DFT results

CaCu<sub>2</sub>Sn<sub>2</sub> (No. 12) by HSE06 -> V/N 21 Å³/atom
BaIr (No. 166), at 2 GPa by r2SCAN (remark: doubtful: the run may have ended in a false, metastable or unconverged electronic or spin state) -> V/N 33 Å³/atom
AuCuIn<sub>4</sub> (No. 123) by PET-MAD-S 1.6 (machine-learned potential) -> V/N 22 Å³/atom
rock-salt AgBr (Fm-3m) by PBEsol -> V/N 23 Å³/atom; vs lab value: volume = 24.04 Å³/atom (diffraction)
SrGaN (P4/nmm) by LDA -> V/N 18 Å³/atom
Pd4Zn2AgSn (P4/mmm) by PET-OMAD-S (machine-learned potential) -> V/N 15 Å³/atom
stannite Ag<sub>2</sub>ZnSnS<sub>4</sub>, +0.5% biaxial strain in the (001) plane by r2SCAN+rVV10 -> V/N 23 Å³/atom
AgPbBi (C2/m) by MACE-MPA-0 (machine-learned potential) -> V/N 30 Å³/atom
triclinic Au1 N2 Te1 (#2) by r2SCAN+D3(BJ) -> V/N 26 Å³/atom
Si<sub>5</sub>C (No. 44), at 1.5 GPa by PET-OMAD-S (machine-learned potential) -> V/N 16 Å³/atom
epsilon1-Cu3Ge (Pmmn), +2% biaxial strain in the (010) plane by PBEsol -> V/N 12 Å³/atom
CaTlSbBr<sub>3</sub>Cl<sub>3</sub> (No. 1) by r2SCAN+SOC -> V/N 35 Å³/atom
AuAgBi4 (P4/mmm) by r2SCAN -> V/N 29 Å³/atom
K<sub>2</sub>BaTa<sub>2</sub>O<sub>7</sub> (No. 139), at 4 GPa by HSE06 -> V/N 14 Å³/atom
In<sub>2</sub>GaAs<sub>3</sub> (No. 36) by PET-MAD-S 1.6 (machine-learned potential) -> V/N 27 Å³/atom
ordered Al<sub>0.5</sub>In<sub>0.5</sub>GaNAs (No. 6) by r2SCAN -> V/N 17 Å³/atom